First-principles data

cubic GeHfO$_{3}$ (Pm-3m, No. 221) by PBEsol => compression modulus 182 GPa
cubic RbTe$_{2}$O$_{6}$ (Fd-3m, No. 227), at the lattice parameters of KTe$_{2}$O$_{6}$ by PBE => compression modulus 103 GPa
In2Ga3N5 (R3m) by SevenNet-l3i5 (machine-learned potential) => compression modulus 149 GPa
LaAl6 (P4/nbm) by MACE-MPA-0 (machine-learned potential) => compression modulus 76 GPa
monoclinic ordered In$_{0.75}$Ga$_{0.25}$Sb$_{0.25}$As$_{0.75}$ (Pm, No. 6) by PBE => compression modulus 46 GPa
Pb2ZnSeTe2 (P-3m1) by PBE => compression modulus 45 GPa
monoclinic In$_{2}$Hf$_{2}$O$_{7}$ (C2/m, No. 12) by SevenNet-l3i5 (machine-learned potential) (remark: doubtful: the cell is unstable against strain in DFT) => compression modulus 107 GPa
diamond cubic elemental tin by PBEsol => compression modulus 42 GPa; vs measured: bulk modulus 43 GPa (diamond cubic (alpha))
Sn2TeSe (P4/mmm), on the lattice of Pb2TeSe by rev-vdW-DF2 => compression modulus 34 GPa
cubic Ni$_{2}$AgSn (Fm-3m, No. 225) by PET-OMat-S (machine-learned potential) => compression modulus 133 GPa
monoclinic HfSi$_{5}$Ge$_{5}$C (Cm, No. 8) by PET-OMAD-S (machine-learned potential) => compression modulus 88 GPa
rock-salt hafnium mononitride by LDA => compression modulus 306 GPa; vs measured: bulk modulus 260 GPa
TiNbCl6 (Fm-3m) by SevenNet-0 (machine-learned potential) => compression modulus 34 GPa
body-centered cubic molybdenum by MACE-MPA-0 (machine-learned potential) => compression modulus 307 GPa; vs measured: bulk modulus 261 GPa (fiber)
HfZrGe2O8 (Cmm2) by MACE-MPA-0+D3(BJ) (machine-learned potential) => compression modulus 193 GPa
hexagonal MoCoCdAl$_{9}$ (P-6m2, No. 187) by PET-OMat-S (machine-learned potential) => compression modulus 64 GPa